DFT results

Calculations on GdO₂Y (R3m) (-1% biaxial strain in the (0001) plane) with PBE yield a lattice constant a of 3.739 Å, a lattice constant c of 18.63 Å, a density of 6.144 g/cm³, a mean distance to the nearest neighbour of 2.277 Å, a shortest distance from Gd to its first shell of neighbours of 2.332 Å and a longest distance from Gd to its first shell of neighbours of 2.406 Å. With PBE, we obtain for NiO (R-3m) a bulk modulus of 195 GPa. As measured, it has a bulk modulus of 203 GPa (powder, synchrotron x-ray diffraction to 8 GPa). With PBEsol, we obtain for 2H-gallium monophosphide an elastic constant C33 of 184.8 GPa, an elastic constant C44 of 40.34 GPa, a Poisson's ratio (Hill average) of 0.260, a Vickers hardness (empirical estimate) of 7.474 GPa, a longitudinal speed of sound in a polycrystal of 6.137 km/s and a transverse speed of sound in a polycrystal of 3.493 km/s. In the lab, GaP (F-43m) shows a Poisson's ratio of 0.305 (298 K), a Knoop hardness of 8.34 GPa, a longitudinal speed of sound of 6.32 km/s (298 K) and a transverse speed of sound of 3.75 km/s. With PBE, we obtain for MoN₂Nb (P6₃/mmc) (+2.4% uniaxial strain along [0001]) a volume of 10.6 Å³/atom. With PBE, we obtain for GeSSe (P6₃mc) (remark: doubtful: it includes the strain energy of another functional's geometry) a formation energy of -0.14 eV/atom. Calculations on SeSnTe (P6̄m2) with LDA yield a calculated band gap of 0.00 eV. With r2SCAN, we obtain for Co₂In₂O₅ (P6₃/mmc) a largest spin moment on one atom of 2.670 μB. Calculations on GaIn₃S₆ (R3) with PBE yield a bulk modulus of 73 GPa. Calculations on LaLu₂O₆Y (P3̄m1) with PBEsol yield a hole mass (harmonic mean over directions) of 1.171 m_e. Calculations on CdMgO₆Sn₂ (R3) (-2% biaxial strain in the (0001) plane) with PBE (remark: doubtful) yield an energy relative to the unstrained cell of 10.60 meV/atom. Calculations on MnAs (P63/mmc) (on the lattice of MnSb) with LAK yield a density of states within about 0.2 eV of the Fermi level of 0.338 states/eV per atom, a mean Fermi velocity of 5.826 10⁵ m/s, a spin polarisation near the Fermi level of 27.47 % and a largest spin moment on one atom of 4.085 μB. Measurements on unstrained MnAs (P63/mmc) find an ordered moment of 3.3 μB (for Mn, 4 K, neutron diffraction). With PBE, we obtain for CSW (C2/m) a formation energy of 0.28 eV/atom. Calculations on GaGe₂SbTe₅ (P3m1) with LDA yield a density of states within about 0.2 eV of the Fermi level of 0.340 states/eV per atom. With PBE+D3(BJ), we obtain for S₄SnW (P3̄m1) a volume of 19.5 Å³/atom. With TPSS, we obtain for palladous oxide (Fm3̄m) a density of states within about 0.2 eV of the Fermi level of 0.629 states/eV per atom and a mean Fermi velocity of 6.526 10⁵ m/s. Calculations on Ga₂InP₃ (I4̄m2) with PBEsol yield a volume of 21.8 Å³/atom. Calculations on Ga6AlP2As5 (R3m) (+2% uniaxial strain along [0001]) with PBEsol yield a hole mass (harmonic mean over directions) of 0.125 m_e, an energy relative to the unstrained cell of 3.545 meV/atom and a uniaxial stress, positive in tension of 2.698 GPa. Calculations on F₂HLi (R3̄m) (+2% biaxial strain in the (0001) plane) with PBE yield a lattice constant a of 3.091 Å, a lattice constant c of 13.18 Å, a density of 2.098 g/cm³, a mean distance to the nearest neighbour of 1.379 Å, a shortest distance from Li to its first shell of neighbours of 2.070 Å and a longest distance from Li to its first shell of neighbours of 2.070 Å. Experimentally, unstrained F2HLi (CsCl2I type, R-3m) has a = 3.003, c = 13.186 Å. Experimentally, unstrained F2HLi (R-3m) has a density of 2.22 g/cm³. Calculations on elemental bismuth-V with PBEsol (remark: doubtful: it includes the strain energy of another functional's geometry) yield an energy relative to the C2/m structure of 52.67 meV/atom. Calculations on HfO₅W (I4mm) (at 9 GPa) with PBEsol yield a volume of 17.6 Å³/atom. With r2SCAN, we obtain for tin(IV) oxide (P6₂22) (remark: doubtful) a volume of 22.7 Å³/atom. Experimentally, SnO2 (P42/mnm) has a volume of 11.91 Å³/atom (diffraction). With PET-OMAD-S (machine-learned potential), we obtain for Al₂B₃N₅ (C2) a volume of 7.5 Å³/atom. Calculations on MoO₈V₃ (C2/m) with MS2 (remark: doubtful: it includes the strain energy of another functional's geometry) yield a formation energy of -2.42 eV/atom. Calculations on MgO₄Zn₃ (R3m) (+3% uniaxial strain along [1-100], other dimensions held) with PET-OMat-S (machine-learned potential) yield an energy relative to the unstrained cell of 6.848 meV/atom and a uniaxial stress, positive in tension of 5.876 GPa.